Calculated properties

Q: What does r2SCAN+U give for orthorhombic Co8TeO32S7 [No. 35]?
A: The density is 4.03 g/cm³ and the energy above competing phases is 34 meV/atom.

Task: estimate the r2SCAN+rVV10 result for AlGeSe [P-3m1].
Answer: calculated band gap 0.8 eV

Task: estimate the r2SCAN+rVV10 result for hexagonal Rb4Ca3WO8 (rubidium calcium tungsten oxide) [No. 194].
Answer: volume 16 Å³/atom

Task: estimate the r2SCAN+rVV10 result for monoclinic Li2Sn3O7 (lithium tin oxide) [No. 5].
Answer: formation energy -2.0 eV/atom

Q: What does DFT-r2SCAN give for triclinic ordered K0.5Na1.5Pd5P10 [No. 2]?
A: The density is 5.02 g/cm³, the energy above competing phases is 36 meV/atom and the cohesive energy is 3.81 eV/atom.

Task: estimate the r2SCAN+rVV10 result for orthorhombic BaCdZnAs2 (barium cadmium zinc arsenide) [No. 67].
Answer: bulk modulus 53 GPa

Q: What does DFT-HSE06 give for Ga3Al5O12 [C2/c]?
A: The volume is 10 Å³/atom.

Q: What does a learned potential (on structures that it relaxed and DFT didn't) give for tetragonal lithium manganese dioxide (ion: Li, by: vacancy, directions: 3)?
A: The migration barrier for Li by vacancies in all three directions, by a learned potential is 0.23 eV.

Task: estimate the r2SCAN+rVV10 result for LiBa2ScSi2 [Ibam].
Answer: net magnetic moment 0.0 μB/atom

Q: What does DFT-r2SCAN give for tetragonal Fe-Pd-Cu compound Fe2PdCu [No. 99]?
A: The formation energy is 0.0 eV/atom.

Q: What does DFT-r2SCAN give for trigonal KFe12As6 (potassium iron arsenide) [No. 162]?
A: The largest atomic moment is 2.67 μB, the magnetisation is 1.21 T, the size of the spin polarisation at Fermi level is 20 % and the lead of parallel spins over the best other order is 23 meV per magnetic atom.

Task: estimate the DFT-r2SCAN result for the (110) surface of cubic Ga17As15 (gallium arsenide) [No. 217].
Answer: adsorption energy of whole H2 in r2SCAN -0.08 eV

Task: estimate the r2SCAN+rVV10 result for cubic ordered PbSe0.25S0.75 [No. 221].
Answer: volume 27 Å³/atom

Q: What does r2SCAN+rVV10 give for orthorhombic CdLuBaPSe2 [No. 63]?
A: The shear modulus is 33 GPa and the Young's modulus is 81 GPa.

Q: What does r2SCAN+rVV10 give for the (11-20) surface of ZnGa3As3Te [R3m] (against: TiO2)?
A: The semilocal ionisation energy is 5.14 eV and the semilocal electron affinity is 4.37 eV.

Q: What does DFT-r2SCAN give for the (10-1) surface of monoclinic K2TlIn3O6 (potassium thallium indium oxide) [No. 12]?
A: The surface energy is 0.5 J/m2.

Task: estimate the DFT-r2SCAN result for the tetragonal Zr-Ga-Al compound ZrGa2Al (111) surface [No. 139].
Answer: work function 4.0 eV

Task: estimate the r2SCAN+rVV10 result for hexagonal scandium monotelluride [No. 194].
Answer: bulk modulus 71 GPa

Task: estimate the DFT-r2SCAN result for the (101) surface of Cu3Se2 [P-421m].
Answer: surface energy 0.4 J/m2

Q: What does DFT-r2SCAN give for rhombohedral Tl3TeO3F3 [No. 160]?
A: The volume is 19 Å³/atom.

Task: estimate the DFT-HSE06 result for Ca2AuBi [P21/m].
Answer: calculated least direct gap 1.12 eV

Task: estimate the r2SCAN+rVV10 result for Cs3BiTe3 [P213].
Answer: calculated band gap 1.8 eV

Task: estimate the DFT-r2SCAN result for orthorhombic caesium hydroxide [No. 36].
Answer: net magnetic moment 0.0 μB/atom

Task: estimate the r2SCAN+rVV10 result for fluorite-type magnesium difluoride [No. 225].
Answer: volume 10 Å³/atom
In experiments on MgF2 (P42/mnm), the volume is 10.88 Å³/atom (diffraction).